Computed values

α-cristobalite germanium oxide, -1.2% biaxial strain in the (001) plane | mBJ | calculated VBM–CBM gap 6.05 eV [observed: unstrained GeO2 (rutile, P42/mnm): band gap 4.68 eV (10 K, optical absorption)]
LaNi2Ge2 (I4/mmm), at 8 GPa | DFT-LDA | DOS near EF (about ±0.2 eV) 0.747 states/eV per atom
Ti2MnOs (Fm-3m), at 1.5 GPa | revPBE | calculated VBM–CBM gap 0.00 eV
SnGe (P63mc) | r²SCAN | atomic volume 28.6 Å³/atom
Ca3TiCAs2 (P-6m2, hexagonal) | r²SCAN | DOS near EF (about ±0.4 eV) 0.505 states/eV per atom | highest spin moment of any atom 0.611 μB
B2PN (P-4m2, tetragonal) | PET-OMAD-S (machine-learned potential) | lowest zone-center optical phonon frequency (negative if imaginary) 399.1 cm^-1
CuBiH4 (Cmmm, orthorhombic), at 3 GPa | DFT-LDA | DOS near EF (about ±0.2 eV) 0.231 states/eV per atom
double perovskite barium yttrium tantalate (Fm-3m, cubic) | LAK | calculated minimum vertical band gap 4.121 eV [observed: band gap 4.6 eV (powder, diffuse reflectance)]
Co3Ni3Cu2 (Pmm2, orthorhombic) | EAM (force field) | lowest zone-center optical phonon frequency (negative if imaginary) 119.5 cm^-1
Ca2MnCuO6 (P4/mmm, tetragonal) | GGA-PBE | magnetic moment 0.23 μB per atom
strontium zirconium oxide (Imma, orthorhombic) | GGA-PBEsol | heat of formation -3.39 eV atom⁻¹ [observed: SrZrO3 (Pnma): formation enthalpy -1767.3 kJ/mol (298 K)]
alpha-trisilicon tetranitride, +3% shear strain between [1-100] and [0001] | GGA-PBE | ⟨dNN⟩ 1.739 angstrom | d_min(Si–first shell) 1.726 angstrom | longest Si bond length in the first coordination shell 1.768 angstrom
SnHf3O4H6 (Fm-3m, cubic), at 12 GPa | PBE0@PBE | calculated minimum vertical band gap 2.593 eV
TiSnTe4 (P2/m, monoclinic), +1% uniaxial strain along [010] | PBE+D3(BJ) | lattice parameter along the a axis 6.154 angstrom | b 3.868 angstrom | c 7.261 angstrom | theoretical density 6.512 g/cm3 | ⟨dNN⟩ 2.794 angstrom | d_min(Ti–first shell) 2.747 angstrom
Ge5Si3C2 (R3m, rhombohedral), +1.5% biaxial strain in the (0001) plane | GGA-PBEsol | atomic volume 17.7 Å³/atom
SbNbP2Br2 (P-6m2, hexagonal) | DFT-LDA | atomic volume 20.9 Å³/atom